Crystal & Space group & experiment & Theory & Remark & Formation energy per atom [eV atom⁻¹] \\
\hline
CsRb3Cd4O2Se4 & P1 & - & SevenNet-l3i5 (machine-learned potential) & - & -1.00 \\
SnZnTe2 & P3m1 & - & PBEsol+D3(BJ) & - & -0.13 \\
CsIBr6 & R-3 & - & r2SCAN & - & -0.68 \\
γ-TiAl & - & formation enthalpy -72.7 kJ/mol & HSE06 & - & -0.46 \\
TiV$_{5}$Cr$_{2}$ & No. 139 & - & LDA & - & 0.02 \\
V$_{3}$Mn$_{4}$Si & No. 166 & - & MACE-MPA-0 (machine-learned potential) & - & -0.43 \\
C$_{20}$H$_{10}$I$_{8}$O$_{4}$ & No. 2 & - & LDA & doubtful: it includes the strain energy of another functional's geometry & -0.12 \\
MnFe$_{2}$Pt$_{2}$Pd$_{5}$ & No. 123 & - & BEEF-vdW & doubtful: it includes the strain energy of another functional's geometry & -0.10 \\
HfTi2N3 & P21/m & - & HSE06 & - & -1.79 \\
IrCo$_{2}$CuAl$_{4}$ & No. 166 & - & r2SCAN & - & -0.58 \\
Sn$_{4}$SSe$_{6}$Te & No. 156 & - & rVV10 & - & -0.28 \\
Ti$_{2}$Co$_{3}$Ni$_{2}$Al$_{3}$ & No. 99 & - & r2SCAN & - & -0.55 \\
Cu$_{2}$ZnGeSe$_{3}$Te & No. 8 & - & r2SCAN & doubtful: it includes the strain energy of another functional's geometry & -0.37 \\
C$_{14}$H$_{24}$CoN$_{2}$O$_{15}$As$_{4}$ & No. 15 & - & r2SCAN+rVV10 & - & -0.57 \\
MgCd$_{5}$Te$_{6}$ & No. 156 & - & SevenNet-0 (machine-learned potential) & - & -0.55 \\
Sr3In2O6 & I4/mmm & - & TM & - & -2.31 \\